Calculated properties

With DFT-PBEsol, we obtain for MnPbF₆ in R3̄ an enthalpy of formation of -2.39 eV/atom. Calculations on IrV₃GeSi₃ in R3 with N12 yield an enthalpy of formation of -0.65 eV/atom. With AM05, we obtain for Sn₂NbBa₃O₉ in P3̄m1 a theoretical VBM–CBM gap of 0.00 eV. Calculations on Au₅Mn in P6̄2m with MS2 yield a theoretical VBM–CBM gap of 0.00 eV. Calculations on Ru₂VTi in P4/mmm with r2SCAN-L yield a theoretical VBM–CBM gap of 0.00 eV. Calculations on Tl₂ZnCl₂ in I4/mmm with PET-MAD-S 1.6 (machine-learned potential) (remark: without LO-TO splitting) yield a maximum zone-center phonon frequency (no LO-TO splitting) of 142 cm⁻¹. Calculations on Ti₂Se in P6₃/mmc (on the lattice of Hf2Se) with DFT-r2SCAN yield a minimum optical phonon frequency ω_min at the Γ point (imaginary modes negative) of 79.60 cm⁻¹. With DFT-r2SCAN, we obtain for B₂Ga₂Al₃Sb₇ in R3m a minimum optical phonon frequency ω_min at the Γ point (imaginary modes negative) of 30.57 cm⁻¹. Experimentally, unstrained CdGeP2 (I-42d) has a band gap of 1.72 eV. Calculations on chalcopyrite CdGeP₂ in I4̄2d (-3% biaxial strain in the (110) plane, other dimensions held) with HISS yield a theoretical VBM–CBM gap of 1.98 eV. With DFT-HSE06, we obtain for AuScSr₂O₆ in Fm3̄m (on the lattice of Ba2ScAuO6) a theoretical direct band gap of 3.107 eV. Calculations on Ni₂Ti₂GeSi in R3m with DFT-r2SCAN yield a V/N of 14.5 Å³ per atom. Experiment gives unstrained Cu (Fm-3m) a volume of 11.60 Å³/atom (diffraction). With AM05, we obtain for fcc Cu (-2% uniaxial strain along [001]) a V/N of 11.3 Å³ per atom. With DFT (LDA), we obtain for SnInTi₆ in P6̄m2 an enthalpy of formation of -0.29 eV/atom. With MACE-MPA-0 (machine-learned potential), we obtain for Cd2HgZnSeS3 in Pmm2 a bulk modulus of 51 GPa. Calculations on AlCoMn₂ in F4̄3m (+3% biaxial strain in the (110) plane, other dimensions held) with DFT-r2SCAN yield a theoretical VBM–CBM gap of 0.00 eV. With DFT-r2SCAN, we obtain for Na2ZnHfSeS3 in Cm a total (electronic + ionic) dielectric constant of 7.2. With DFT-HSE06, we obtain for W2Mo4CoRu3 in Amm2 a density of states within about 0.4 eV of the Fermi energy of 0.430 states/eV per atom, a spin polarisation in the vicinity of the Fermi level of -30.18 % and a largest local spin magnetic moment μ_spin of 2.057 μB. With DFT-r2SCAN, we obtain for Zn₂MgO₃ in Pmm2 (remark: without LO-TO splitting) a maximum zone-center phonon frequency (no LO-TO splitting) of 616 cm⁻¹. With DFT-r2SCAN, we obtain for InNi₂IrC in P4/mmm a length of lattice vector a of 3.932 angstrom, a unit-cell edge length c of 4.004 angstrom, a theoretical density of 11.71 g/cc, a mean distance to the closest neighbouring atom of 2.136 angstrom and an avg. distance from C to its 6 NNs of 1.978 angstrom. Measurements on AuCu (P4/mmm) find a volume of 14.39 Å³/atom (diffraction). Calculations on AuCu in Pmma with PET-OMAD-S (machine-learned potential) yield a V/N of 14.2 Å³ per atom. Calculations on B2 AlPd in Pm3̄m (+1.12% shear strain between [110] and [001]) with MEAM (force field) yield a minimum optical phonon frequency ω_min at the Γ point (imaginary modes negative) of 251.4 cm⁻¹. Calculations on PdLaSi in I4₁md with PET-OMat-S (machine-learned potential) yield a V/N of 22.5 Å³ per atom. Calculations on Ru in Fmm2 with DFT (LDA) yield a density of states within about 0.2 eV of the Fermi energy of 0.752 states/eV per atom, a ⟨v_F⟩ of 6.051 10⁵ m/s and an E − E_hcp of 122.1 meV atom⁻¹. Calculations on CdPbS₂ in R3̄m with r2SCAN+rVV10+SOC yield a theoretical VBM–CBM gap of 1.01 eV. With DFT-r2SCAN, we obtain for MnV₂Ti₂ in I4/mmm a density of states within about 0.4 eV of the Fermi energy of 1.161 states/eV per atom. With DFT-PBEsol, we obtain for InTl₂Mn₃Ti₆ in Cmmm (remark: doubtful: it relaxed to a cell whose proportions differ from the given one's by over 8%) a V/N of 15.9 Å³ per atom. With DFT-HSE06, we obtain for Nb2WVC4 in Cm an enthalpy of formation of -0.17 eV/atom. With PET-MAD-S 1.6 (machine-learned potential), we obtain for Zn5S2Se3 in Imm2 an enthalpy of formation of -0.93 eV/atom. Calculations on paramontroseite VO2 in Pnma (+2.4% biaxial strain in the (010) plane, other dimensions held) with DFT-r2SCAN yield a net spin moment of 0.33 μB/atom. Calculations on AlGa₂InAs₄ in I4̄ with PET-OMat-S+D3(BJ) (machine-learned potential) yield a minimum optical phonon frequency ω_min at the Γ point (imaginary modes negative) of 57.57 cm⁻¹. Calculations on GeI2 in R-3m with rev-vdW-DF2 yield a minimum optical phonon frequency ω_min at the Γ point (imaginary modes negative) of 71.00 cm⁻¹, an orientation-averaged phonon thermal conductivity at 300 K of 1.495 W/(m K), a phonon thermal conductivity κ_ph in the plane normal to c at 300 K of 1.970 W/(m K), a lattice thermal conductivity κ_L along c at 300 K of 0.546 W/(m K) and an orientation-averaged phonon thermal conductivity at 300 K for isotopically pure material of 1.499 W/(m K). With PET-MAD-S 1.6 (machine-learned potential), we obtain for Si7C in Pmm2 (-2.4% uniaxial strain along [100], other dimensions held) an E_strain of 5.369 meV atom⁻¹ and a longitudinal stress in uniaxial tension (+) or compression (−) of -4.268 GPa.